PET-OMat-S (machine-learned potential) predicts that CN$_{3}$Sc$_{4}$ in Pm$\bar{3}$m, #221 has a polycrystalline longitudinal elastic wave velocity v$_{l}$ of 8.981 km s⁻¹, a speed of sound (shear waves, polycrystal) of 5.253 km s⁻¹ and a Debye temperature derived from elastic moduli of 760.8 K. PET-OMat-S (machine-learned potential) predicts that MnCo3 in Pm-3m has a polycrystalline longitudinal elastic wave velocity v$_{l}$ of 5.720 km s⁻¹, a speed of sound (shear waves, polycrystal) of 3.937 km s⁻¹ and a Debye temperature derived from elastic moduli of 585.8 K. r2SCAN+D3(BJ)-ATM gives SiSn in Fm-3m a polycrystalline longitudinal elastic wave velocity v$_{l}$ of 4.526 km s⁻¹, a speed of sound (shear waves, polycrystal) of 2.258 km s⁻¹ and a Debye temperature derived from elastic moduli of 269.8 K. MACE-MPA-0 (machine-learned potential) gives Pd$_{3}$V in Pm$\bar{3}$m, #221 a polycrystalline longitudinal elastic wave velocity v$_{l}$ of 5.416 km s⁻¹, a speed of sound (shear waves, polycrystal) of 3.009 km s⁻¹ and a Debye temperature derived from elastic moduli of 404.9 K. When Pd3V (I4/mmm) is measured, the longitudinal speed of sound is 5.14 km/s (by ultrasonic measurement, on a polycrystal) and the transverse speed of sound is 2.66 km/s (by ultrasonic measurement, on a polycrystal). MACE-MPA-0 (machine-learned potential) gives cubic BZO in Pm$\bar{3}$m, #221 a polycrystalline longitudinal elastic wave velocity v$_{l}$ of 6.654 km s⁻¹, a speed of sound (shear waves, polycrystal) of 3.789 km s⁻¹ and a Debye temperature derived from elastic moduli of 503.7 K. In the lab, BaZrO3 (Pm-3m) shows a Debye temperature of 544 K (from elastic constants, ultrasonic pulse echo). MACE-MPA-0 (machine-learned potential) predicts that CdCuAl4O8 in F-43m has a polycrystalline longitudinal elastic wave velocity v$_{l}$ of 7.387 km s⁻¹, a speed of sound (shear waves, polycrystal) of 3.781 km s⁻¹ and a Debye temperature derived from elastic moduli of 579.0 K. revPBE+D3(BJ) predicts that Ga3PAsSb in Imm2 has a polycrystalline longitudinal elastic wave velocity v$_{l}$ of 4.968 km s⁻¹, a speed of sound (shear waves, polycrystal) of 2.844 km s⁻¹ and a Debye temperature derived from elastic moduli of 326.4 K. PET-OMat-S (machine-learned potential) gives B2 AuMg in Pm$\bar{3}$m, #221 a polycrystalline longitudinal elastic wave velocity v$_{l}$ of 3.490 km s⁻¹, a speed of sound (shear waves, polycrystal) of 1.786 km s⁻¹ and a Debye temperature derived from elastic moduli of 227.2 K. r2SCAN gives GeRu in Pm$\bar{3}$m, #221 a polycrystalline longitudinal elastic wave velocity v$_{l}$ of 5.619 km s⁻¹, a speed of sound (shear waves, polycrystal) of 2.677 km s⁻¹ and a Debye temperature derived from elastic moduli of 375.4 K. PET-MAD-S 1.6 (machine-learned potential) gives CdCs$_{2}$H$_{6}$Pb in Fm$\bar{3}$m, #225 a polycrystalline longitudinal elastic wave velocity v$_{l}$ of 3.141 km s⁻¹, a speed of sound (shear waves, polycrystal) of 1.848 km s⁻¹ and a Debye temperature derived from elastic moduli of 235.3 K. PET-OMAD-S (machine-learned potential) gives cubic molybdic oxide (constrained to the ReO$_{3}$ lattice) a polycrystalline longitudinal elastic wave velocity v$_{l}$ of 9.537 km s⁻¹, a speed of sound (shear waves, polycrystal) of 5.151 km s⁻¹ and a Debye temperature derived from elastic moduli of 724.9 K. As measured, unstrained MoO3 (Pnma) has a Debye temperature of 340 K (calorimetric, specific heat). SevenNet-l3i5 (machine-learned potential) gives Cl$_{6}$CsHfRb in F$\bar{4}$3m, #216 a polycrystalline longitudinal elastic wave velocity v$_{l}$ of 2.088 km s⁻¹, a speed of sound (shear waves, polycrystal) of 1.063 km s⁻¹ and a Debye temperature derived from elastic moduli of 110.4 K. PET-OMat-S (machine-learned potential) predicts that rock-salt HfB in Fm-3m has a polycrystalline longitudinal elastic wave velocity v$_{l}$ of 4.828 km s⁻¹, a speed of sound (shear waves, polycrystal) of 2.830 km s⁻¹ and a Debye temperature derived from elastic moduli of 387.1 K. PET-OMat-S (machine-learned potential) gives half-Heusler GeHfPt a polycrystalline longitudinal elastic wave velocity v$_{l}$ of 4.233 km s⁻¹, a speed of sound (shear waves, polycrystal) of 2.134 km s⁻¹ and a Debye temperature derived from elastic moduli of 264.1 K. PBEsol predicts that AgAu$_{3}$ in Pm$\bar{3}$m, #221 (constrained to the Au$_{3}$Zn lattice) has a polycrystalline longitudinal elastic wave velocity v$_{l}$ of 3.724 km s⁻¹, a speed of sound (shear waves, polycrystal) of 1.453 km s⁻¹ and a Debye temperature derived from elastic moduli of 193.6 K. PBEsol predicts that FePd$_{3}$ in P4/mmm, #123 (remark: not the ground state) has a polycrystalline longitudinal elastic wave velocity v$_{l}$ of 5.190 km s⁻¹, a speed of sound (shear waves, polycrystal) of 2.633 km s⁻¹ and a Debye temperature derived from elastic moduli of 365.4 K.